DFT results

[PET-MAD-S 1.6 (machine-learned potential)] Sn3AlBa4 (Pmm2, orthorhombic): bulk modulus B = 28 GPa
[LDA] Ba4TeSe3 (Pm-3m, cubic): bulk modulus B = 42 GPa
[SevenNet-0 (machine-learned potential)] Ba3SiSe (Pm-3m, cubic): bulk modulus B = 17 GPa
[MACE-MPA-0 (machine-learned potential)] AgNaGeO3 (Pmm2, orthorhombic): bulk modulus B = 56 GPa
[PBEsol] γ-copper(I) iodide (F-43m, cubic): bulk modulus B = 48 GPa; vs experiment: bulk modulus = 36.6 GPa (powder, high-pressure neutron diffraction)
[MACE-MPA-0 (machine-learned potential)] Nb2NaCsO6 (P4/mmm, tetragonal): bulk modulus B = 161 GPa
[PBE] BAlP2 (P-4m2, tetragonal): bulk modulus B = 110 GPa
[PET-OMAD-S (machine-learned potential)] TaWVC3 (P3m1, trigonal): bulk modulus B = 317 GPa
[PET-OMat-S (machine-learned potential)] MoWSi4 (P2, monoclinic): bulk modulus B = 205 GPa
[SevenNet-0 (machine-learned potential)] TaTi2C2Si (P-6m2): bulk modulus B = 206 GPa
[LDA] GaTlSeTe (P-6m2, hexagonal): bulk modulus B = 31 GPa
[PBEsol] SnAlBa (P-6m2, hexagonal), same cell size and shape as BaAlGe: bulk modulus B = 73 GPa
[r2SCAN] CoTi (Pm-3m, cubic): bulk modulus B = 161 GPa; vs experiment: bulk modulus = 154 GPa
[PET-OMat-S (machine-learned potential)] MoNbN2 (P-3m1, trigonal): bulk modulus B = 320 GPa
[GFN1-xTB (tight binding)] hexagonal close-packed ruthenium: bulk modulus B = 216 GPa; vs experiment: bulk modulus = 321 GPa
[LDA] 2H-tungsten ditelluride (P63/mmc, hexagonal): bulk modulus B = 54 GPa
[PBEsol] Mo2VLa (P2/m, monoclinic): bulk modulus B = 87 GPa
[PET-OMat-S (machine-learned potential)] copper pyrovanadate (C2/m, monoclinic): bulk modulus B = 32 GPa; vs experiment: Cu2V2O7 (phase not stated): bulk modulus = 64 GPa
[PBEsol] Al3AsSb2 (I-4m2): bulk modulus B = 59 GPa
[rVV10] zinc tungstate (C2/c, monoclinic): bulk modulus B = 64 GPa; vs experiment: ZnWO4 (wolframite, P2/c): bulk modulus = 145 GPa
[PET-OMat-S (machine-learned potential)] vacancy-ordered double perovskite cesium hexabromostannate: bulk modulus B = 8 GPa; vs experiment: bulk modulus = 11 GPa (powder, synchrotron X-ray diffraction to 20 GPa)
[PBE] B2 nickel monosilicide (Pm-3m, cubic): bulk modulus B = 174 GPa; vs experiment: NiSi (Pnma): bulk modulus = 165 GPa (powder, 300 K, synchrotron X-ray diffraction in a diamond anvil cell)
[PET-OMat-S (machine-learned potential)] MnRb6O4 (P63mc, hexagonal) (remark: not the ground state): bulk modulus B = 25 GPa
[LDA] AlCdS2F (P4/mmm, tetragonal), same cell size and shape as PbAlS2F: bulk modulus B = 72 GPa